## Br4 Cd2 Pt1 Te2 (P-3m1, trigonal)
HSE06 results
calculated band gap: 1.26 eV

## C1 Sb1 Zr2 (P63/mmc, hexagonal), wavelength: 450, thickness: 10
PBEsol, for the best-conducting or the mean polarisation results
lowest plasmon energy ħω_p (highest-conductivity or averaged polarization): 17.89 eV

## thorium oxysulfide (P4/nmm, tetragonal)
r2SCAN results
volume per atom: 17.9 Å3/atom
lab value: volume 17.62 Å³/atom (100 K, diffraction)

## Au1 Pt1 Ra2 (Amm2, orthorhombic)
r2SCAN results
ρ: 10.37 g/cm³
formation energy with respect to competing phases: 14 meV/atom
cohesive energy: 3.73 eV per atom
total DOS at the Fermi energy: 0.47 per eV per atom

## delta-aluminum oxyhydroxide (Pmn21, orthorhombic)
HSE06 results
calculated lowest direct bandgap: 7.97 eV

## Cd2 In1 Y1 (Fm-3m, cubic)
PBEsol results
ρ: 7.79 g/cm³
total DOS at the Fermi energy: 0.26 per eV per atom

## SrInGe (Pnma)
r²SCAN+rVV10 results
magnetization M: 0.00 μB/atom

## Bi1 Br6 Cs2 Na1 (P-3m1, trigonal)
r²SCAN+rVV10 results
calculated band gap: 3.41 eV

## IrHg4 (Im-3m)
linear response in r²SCAN results
electron-phonon coupling constant λ (r2SCAN): 0.53

## potassium tetrachloroiodate (I4/mcm, tetragonal)
r2SCAN results
calculated Kane energy parameter of the lowest vertical band-to-band transition: 0.00 eV

## Al2 Sr1 Zn2 (I4/mmm, tetragonal)
PBEsol results
ρ(300 K): 9.9 μΩ·cm

## Ba2 Br2 Cl4 Zn1 (I4/mmm, tetragonal)
r²SCAN+rVV10 results
ρ: 4.39 g/cm³
cohesive energy: 3.85 eV per atom